Calculated properties

Calculations on GaAl4AsSb4 [R3m] (+3% biaxial strain in the (0001) plane) with PBEsol (remark: without LO-TO splitting) yield a highest zone-center phonon of 347 cm⁻¹. Calculations on MgHfZn [P4/nmm] with r²SCAN yield a density of states within about 0.2 eV of the Fermi level of 0.467 states/eV per atom. With r²SCAN, we obtain for VMn2Ga [I4/mmm] (remark: doubtful) a volume of 13.9 Å³ per atom. In experiments on VMn2Ga (Fm-3m), the volume is 14.15 Å³/atom (diffraction). With RPA@r2SCAN, we obtain for hexagonal CrRh2 [P63/mmc] (remark: doubtful: it includes the strain energy of another functional's geometry) a formation energy of -0.12 eV per atom. Calculations on monoclinic Nb4Pd [C2/m] with r²SCAN yield a density of states within about 0.2 eV of the Fermi level of 0.858 states/eV per atom. With SCAN+rVV10, we obtain for tetragonal BrCl5MnTl2 [I4mm] (keeping the Cs2MnCl5Br lattice) a magnetic moment of 0.33 μB per atom. With PBEsol, we obtain for rhombohedral Gd3O12Sc3Te [R3] a Poisson's ratio (Hill average) of 0.299, a longitudinal speed of sound in a polycrystal of 6.178 km/s, a transverse speed of sound in a polycrystal of 3.308 km/s and an elastic Debye temperature of 473.2 K. With r2SCAN+rVV10, we obtain for triclinic O11Sc2Si4 [P-1] an electron effective mass of 1.43 electron masses. With HSE12s, we obtain for orthorhombic B4Mo3 [Immm] a density of states within about 0.2 eV of the Fermi level of 0.343 states/eV per atom. With HSE06, we obtain for monoclinic MnO3Sr2 [C2/m] a density of states within about 0.4 eV of the Fermi level of 0.088 states/eV per atom, a spin polarisation near the Fermi level of 6.22 % and a largest spin moment on one atom of 3.307 μB. Calculations on orthorhombic AuCuLa2 [Amm2] with r²SCAN yield a volume of 26.6 Å³ per atom. Calculations on rhombohedral Al2As3PSb2 [R3m] with LDA yield a density of states within about 0.2 eV of the Fermi level of 0.301 states/eV per atom.